Simulation summary

cubic sodium niobate, at 4 GPa
functional: DFT-r2SCAN
remark: without LO-TO splitting
maximum zone-center phonon frequency (no LO-TO splitting): 566 1/cm

C10H2I2O2S2 (P2_1/c), at 3 GPa
functional: CHGNet 0.3.0+D3(BJ) (machine-learned potential)
remark: without LO-TO splitting
maximum zone-center phonon frequency (no LO-TO splitting): 3204 1/cm

CoAu7 (Fm-3m)
functional: DFT-PBEsol
remark: not the ground state; without LO-TO splitting
maximum zone-center phonon frequency (no LO-TO splitting): 170 1/cm

Ag2PbHfO4 (P-6m2)
functional: PET-OMat-S (machine-learned potential)
remark: without LO-TO splitting
maximum zone-center phonon frequency (no LO-TO splitting): 640 1/cm

CrFe5Ga2 (I4/mmm)
functional: PET-OMat-S (machine-learned potential)
remark: without LO-TO splitting
maximum zone-center phonon frequency (no LO-TO splitting): 298 1/cm

C10H10Cl2CdN6O2 (P-1), at 2 GPa
functional: rVV10
remark: without LO-TO splitting
maximum zone-center phonon frequency (no LO-TO splitting): 3404 1/cm

La3Pd4Ga4 (Immm)
functional: DFT-PBEsol
remark: without LO-TO splitting
maximum zone-center phonon frequency (no LO-TO splitting): 215 1/cm

Pd2In3Bi (Fmm2)
functional: DFT-r2SCAN
remark: without LO-TO splitting
maximum zone-center phonon frequency (no LO-TO splitting): 184 1/cm

ScCr2AlO6 (R3)
functional: CHGNet 0.3.0 (machine-learned potential)
remark: without LO-TO splitting
maximum zone-center phonon frequency (no LO-TO splitting): 625 1/cm

C2H3N (acetonitrile) (P2_1/c), at 3 GPa
functional: HSE06+D3(BJ)
remark: without LO-TO splitting
maximum zone-center phonon frequency (no LO-TO splitting): 3184 1/cm
expt.: C2H3N (P21/c) at ambient pressure: highest zone-centre phonon 3000 cm⁻¹ (81 K, infrared transmission)

In4Al3PAs6 (R3m)
functional: SevenNet-0 (machine-learned potential)
remark: without LO-TO splitting
maximum zone-center phonon frequency (no LO-TO splitting): 324 1/cm

HfZrPt2Pd4 (P4/mmm)
functional: DFT-PBEsol
remark: without LO-TO splitting
maximum zone-center phonon frequency (no LO-TO splitting): 204 1/cm

UBi2O6 (P-3m1), +1% biaxial strain in the (0001) plane
functional: DFT-r2SCAN
remark: without LO-TO splitting
maximum zone-center phonon frequency (no LO-TO splitting): 644 1/cm

ZnHfO3 (R-3)
functional: DFT-PBEsol
remark: without LO-TO splitting
maximum zone-center phonon frequency (no LO-TO splitting): 661 1/cm

CdHg2Zn2Te5 (R3m)
functional: Stillinger-Weber (force field)
remark: without LO-TO splitting
maximum zone-center phonon frequency (no LO-TO splitting): 267 1/cm

C2H5N7O4 (P2_1/c)
functional: rVV10
remark: without LO-TO splitting
maximum zone-center phonon frequency (no LO-TO splitting): 3297 1/cm

La2Zn5Sn3 (P-4m2)
functional: PET-OMat-S (machine-learned potential)
remark: without LO-TO splitting
maximum zone-center phonon frequency (no LO-TO splitting): 192 1/cm

Ti2FeRuCo2Al2 (P-4m2)
functional: SevenNet-l3i5 (machine-learned potential)
remark: without LO-TO splitting
maximum zone-center phonon frequency (no LO-TO splitting): 344 1/cm

C22H14N2 (P2_1/c), at 6 GPa
functional: r2SCAN+D3(BJ)
remark: without LO-TO splitting
maximum zone-center phonon frequency (no LO-TO splitting): 3553 1/cm

Ca2Au2AsSb (P3m1)
functional: MACE-MPA-0 (machine-learned potential)
remark: without LO-TO splitting
maximum zone-center phonon frequency (no LO-TO splitting): 179 1/cm

Pu2O2S (plutonium(III) oxysulfide) (P-3m1), +0.8% uniaxial strain along [0001]
functional: optPBE-vdW
remark: without LO-TO splitting
maximum zone-center phonon frequency (no LO-TO splitting): 384 1/cm

C29H23OP (Cc)
functional: rVV10
remark: without LO-TO splitting
maximum zone-center phonon frequency (no LO-TO splitting): 3134 1/cm

HfSc2Zn3 (P4/mmm)
functional: DFT-PBEsol
remark: without LO-TO splitting
maximum zone-center phonon frequency (no LO-TO splitting): 216 1/cm

La2AgPb (Fm-3m)
functional: DFT-HSE06
remark: without LO-TO splitting
maximum zone-center phonon frequency (no LO-TO splitting): 115 1/cm

KBi2NbS6 (C2/m)
functional: SevenNet-0 (machine-learned potential)
remark: without LO-TO splitting
maximum zone-center phonon frequency (no LO-TO splitting): 468 1/cm

CrMn2Pt (Fm-3m)
functional: PET-OMat-S (machine-learned potential)
remark: without LO-TO splitting
maximum zone-center phonon frequency (no LO-TO splitting): 202 1/cm

PbB2S4 (I422)
functional: DFT-r2SCAN
remark: without LO-TO splitting
maximum zone-center phonon frequency (no LO-TO splitting): 780 1/cm

HgBe2SeTe2 (C222)
functional: MACE-MPA-0 (machine-learned potential)
remark: without LO-TO splitting
maximum zone-center phonon frequency (no LO-TO splitting): 451 1/cm

TiSe (titanium monoselenide) (P6_3/mmc), on the lattice of TiPo
functional: DFT-HSE06
remark: without LO-TO splitting
maximum zone-center phonon frequency (no LO-TO splitting): 159 1/cm

Co3Ti2Si (P-3m1)
functional: PET-OMat-S (machine-learned potential)
remark: without LO-TO splitting
maximum zone-center phonon frequency (no LO-TO splitting): 288 1/cm

SrCaNb2O6 (I-42m)
functional: MACE-MPA-0 (machine-learned potential)
remark: without LO-TO splitting
maximum zone-center phonon frequency (no LO-TO splitting): 656 1/cm

PuRu2 (P6_3/mmc)
functional: DFT-r2SCAN
remark: doubtful; without LO-TO splitting
maximum zone-center phonon frequency (no LO-TO splitting): 258 1/cm